Computed values

[DFT-PBEsol] Nb₄BCTe₂ (P3̄m1): volume = 16.1 Å³/atom
[PBEsol+D3(BJ)] SnZnSi₂O₆ (C2/c): calculated smallest direct gap = 3.281 eV
[DFT-PBEsol] LaIn₂N₃ (P3̄m1) (remark: doubtful): hole mass (harmonic mean over directions) = 0.552 m_e
[MACE-MPA-0 (machine-learned potential)] LaSn3 (Pm-3m), on the lattice of LaPb3: lowest optical phonon at the zone centre (negative if imaginary) = 26.69 cm⁻¹
[DFT (LDA)] Cd5Zn3S7Se (P3m1): calculated smallest direct gap = 0.428 eV
[revPBE] WN (P6₃/mmc) (remark: doubtful: it includes the strain energy of another functional's geometry): energy relative to the WC type structure = -96.86 meV/atom
[DFT-PBEsol] ordered Ge₀.₅Si₀.₅O₂ (P2₁), under an applied pressure of 4 GPa: calculated smallest direct gap = 4.487 eV
[DFT-r2SCAN] Mn (Im3̄m): net magnetic moment = 1.18 μB/atom
[WC] GeSi₅ (P3m1): formation energy = 0.00 eV/atom
[PET-OMAD-S+D3(BJ) (machine-learned potential)] B₂NP (Cmm2), under an applied pressure of 3 GPa: volume = 11.1 Å³/atom
[DFT-r2SCAN] A15 V3Si (Pm-3n), +1% biaxial strain in the (111) plane, other dimensions held: mean distance to the nearest neighbour = 2.424 Å, shortest distance from Si to its first shell of neighbours = 2.632 Å, longest distance from Si to its first shell of neighbours = 2.633 Å
[DFT-PBE] ZrPtSe4, sheet: electron affinity = 4.67 eV
[PBE+D3(BJ)] TiSn2S3Se3 (P3m1), -0.75% biaxial strain in the (0001) plane: strain normal to the (0001) plane = 0.570 %
[DFT-PBE] W₂TiVO₈ (Immm) (remark: not the ground state): volume = 10.9 Å³/atom
[PBE+U] MgFeGaO4 (Ccc2): volume = 13.5 Å³/atom
[PBE+D3(BJ)] TiMoS₂Se₂ (P3m1), -1.5% uniaxial strain parallel to [11̄00]: calculated band gap = 0.00 eV
[DFT-PBE] delafossite CuInO2 (R-3m), +2.25% biaxial strain in the (0001) plane, other dimensions held (remark: without LO-TO splitting): highest zone-center phonon frequency = 596 cm-1; vs experiment: unstrained CuInO2 (3-layer polytype, R-3m): highest zone-centre phonon 678 cm⁻¹ (powder, Raman)
[MACE-MPA-0+D3(BJ) (machine-learned potential)] ordered Cd₀.₅Hg₀.₅S (P4̄m2): volume = 25.7 Å³/atom
[MACE-MPA-0 (machine-learned potential)] MoNbSeTe₃ (P3m1) (remark: doubtful: it includes the strain energy of another functional's geometry): formation energy = -0.49 eV/atom
[DFT-PBE] AlGaZnO₄ (R3m), -3% uniaxial strain parallel to [112̄0]: calculated smallest direct gap = 1.730 eV
[DFT-PBE] WGeO₄ (Pnna), biaxially strained by +0.5% in the (010) plane: hole mass (harmonic mean over directions) = 2.998 m_e, energy relative to the unstrained cell = 0.182 meV/atom, mean in-plane stress, positive in tension = 0.750 GPa
[DFT-PBEsol] AgAsO₂ (P4mm), under an applied pressure of 1.5 GPa (remark: doubtful): lattice constant c = 3.857 Å
[DFT-PBEsol] KZn₄As₃ (P4/mmm): lowest optical phonon at the zone centre (negative if imaginary) = 31.40 cm⁻¹
[SevenNet-0 (machine-learned potential)] ordered BaSi₁.₅Ge₀.₅ (C222): volume = 26.9 Å³/atom
[DFT-PBEsol] HfPtSi₄ (Amm2), with the lattice vectors of TiPtSi₄: mean distance to the nearest neighbour = 2.540 Å, mean distance from the Hf site to its 10 nearest neighbours = 2.708 Å
[rev-vdW-DF2] ZnGeO₂ (Pnma): density = 4.414 g/cm³, mean distance to the nearest neighbour = 1.986 Å, lattice constant a = 5.611 Å, lattice constant b = 4.065 Å, lattice constant c = 11.22 Å, mean distance from the Zn site to its 4 nearest neighbours = 2.034 Å
[DFT-r2SCAN] ZnSnN₂ (Pm): formation energy = 0.01 eV/atom
[SevenNet-l3i5 (machine-learned potential)] CoNiCuAl (I4̄m2): bulk modulus = 196 GPa
[DFT-PBEsol] NiBi₄ (P4/nbm): volume = 26.4 Å³/atom
[DFT-PBE] TiReSe4 (P-6m2): density of states within about 0.2 eV of the Fermi level = 0.639 states/eV per atom, spin polarisation near the Fermi level = 35.61 %, largest spin moment on one atom = 0.358 μB
[DFT-r2SCAN] K₂Ca₂AsSb (P4mm) (remark: doubtful: it includes the strain energy of another functional's geometry): formation energy = -1.00 eV/atom
[GFN1-xTB (tight binding)] ordered In₀.₇₅Ga₀.₂₅N (Pm), +2.4% shear, axes [010] and [100]: energy relative to the unstrained cell = 0.783 meV/atom, shear stress = 0.649 GPa